First-principles data

Q: What does GGA-PBEsol give for URh2Si2 (I4/mmm) ((110) plane strained biaxially by +3.6%)?
A: The net magnetic moment μ is 0.0 μ_B/atom.

Task: estimate the r²SCAN result for GeBi2S2Te2 (Pmm2) (at 0.5 gigapascals).
Answer: unit-cell edge length a 5.843 Å, length of lattice vector b 6.036 Å, lattice parameter c 12.17 Å, density 6.266 g/cm^3 and nearest-neighbor distance averaged over all atoms 2.651 Å

Q: What does r²SCAN give for BaSr3Zr4O12 (P-42m)?
A: The electron effective mass m* is 0.67 m_0.

Task: estimate the r²SCAN result for MnZn2WO6 (P1) (parallel (FM) spin order).
Answer: net magnetic moment μ 0.5 μ_B/atom

Task: estimate the optB88-vdW result for ordered Zr0.75Ti0.25O2 (I-42m) ((001) plane strained biaxially by +1.6%) (remark: doubtful).
Answer: directionally averaged hole effective mass (harmonic mean) 1.740 m_0

Task: estimate the DD-RSH-CAM result for TaVP2O10 (P4mm) (at 2 gigapascals).
Answer: calculated direct band gap 4.651 eV and median of the energy distribution of optical transitions 10.50 eV

Task: estimate the PET-OMat-S (machine-learned potential) result for CuSiF6 (R-3) (remark: without LO-TO splitting).
Answer: ω_max(Γ) 659 1/cm

Task: estimate the mBEEF result for Cd8Al (I4/mmm).
Answer: atomic volume 21 Å3/atom

Task: estimate the r²SCAN result for ordered Sn0.5Ge2.5N4 (F-43m).
Answer: formation energy 0.0 eV/atom

Task: estimate the r²SCAN result for Co2Cu5Ni5 (C2/m) ((001) plane strained biaxially by +0.75%).
Answer: longest Cu–neighbour distance in the first coordination sphere 2.574 Å and (001) out-of-plane strain -0.945 %

Task: estimate the r2SCAN+SOC result for PdPtLiZn (I4/mmm) (cell parameters taken from PdPtAuZn).
Answer: N(E) within ~0.2 eV of EF 0.300 states/eV per atom

Task: estimate the GGA-PBEsol result for B20 PtAl (P213).
Answer: atomic volume 14 Å3/atom

Q: What does MS-PBEl give for LuMgSn2 (P4/nmm) (remark: doubtful: it includes the strain energy of another functional's geometry)?
A: The formation energy is -0.4 eV/atom.

Task: estimate the vdW-DF-cx result for Ti6Al2O (P-3m1) (at 3 gigapascals).
Answer: atomic volume 15 Å3/atom

Task: estimate the r²SCAN result for Au2CdGeS4 (Pmn2_1) (remark: doubtful).
Answer: directionally averaged hole effective mass (harmonic mean) 0.737 m_0

Q: What does PET-OMat-S (machine-learned potential) give for pyrite-type IrO2 ((001) plane strained biaxially by -3%)?
A: The atomic volume is 10 Å3/atom.
In the lab, unstrained IrO2 (P42/mnm) shows a volume of 10.68 Å³/atom (diffraction).

Q: What does HISS+SOC give for CClN (R3m)?
A: The electron effective mass m* is 1.00 m_0.

Task: estimate the r2SCAN+SOC result for AuNi2InSn4 (P-3m1).
Answer: N(E) within ~0.2 eV of EF 0.400 states/eV per atom

Q: What does r²SCAN give for BaIn (P-1)?
A: The K0 is 24 GPa.

Q: What does HSE06 give for ordered Na0.8Li0.2I (R-3m) ((11-20) plane strained biaxially by -2%)?
A: The (11-20) out-of-plane strain is 1.809 %.

Task: estimate the r²SCAN result for MoInF6 (Fm-3m).
Answer: net magnetic moment μ 0.4 μ_B/atom

Q: What does HSE06 give for Na2SiS3 (C2/m)?
A: The calculated direct band gap is 3.664 eV.

Task: estimate the rVV10 result for VSn3S7Se (P3m1) (ε_biax = -3% in the (0001) plane, all other strains zero).
Answer: nearest-neighbor distance averaged over all atoms 2.552 Å, smallest first-neighbour distance of tin 2.571 Å and longest Sn–neighbour distance in the first coordination sphere 2.687 Å

Q: What does r²SCAN give for Si3CS8 (C2)?
A: The formation energy is -0.4 eV/atom.

Task: estimate the r2SCAN+rVV10 result for C5H12Cl2N2Pd (P2_12_12_1) (at 4.5 gigapascals).
Answer: dilatation ΔV/V -15.20 %

Task: estimate the HSE06 result for MgNa2SnTe4 (I-4) (remark: doubtful: it relaxed to a cell whose proportions differ from the given one's by over 8%; without LO-TO splitting).
Answer: ω_max(Γ) 254 1/cm

Task: estimate the GGA-PBEsol result for Co2PtSiO4 (Fmm2) (remark: doubtful: it relaxed to a cell whose proportions differ from the given one's by over 8%).
Answer: formation energy -1.0 eV/atom

Task: estimate the r²SCAN result for ordered V3Sn0.5Si0.5 (Pm-3) (remark: doubtful: the cells may be in different spin or electronic states, so their differences needn't come from the stated change).
Answer: N(E) within ~0.2 eV of EF 1.389 states/eV per atom, isotropic shear modulus μ (Hill approximation) 51.83 GPa, isotropic Young's modulus in the Voigt–Reuss–Hill (VRH) scheme 142.3 GPa, stiffness matrix element C11 255.6 GPa, stiffness matrix element C12 152.6 GPa and stiffness matrix element C44 52.05 GPa

Q: What does HISS give for Mg4Sc6HfZr (I4/mmm) (+1% biaxial strain in the (001) plane)?
A: The atomic volume is 24 Å3/atom.

Task: estimate the r2SCAN+rVV10 result for LaMnSbO6 (P312).
Answer: K0 155 GPa

Q: What does GGA-PBEsol give for ScAsS (P4/nmm)?
A: The formation energy is -1.4 eV/atom.

Task: estimate the rev-vdW-DF2 result for Cd2SnCuSe4 (Imm2).
Answer: N(E) within ~0.2 eV of EF 0.337 states/eV per atom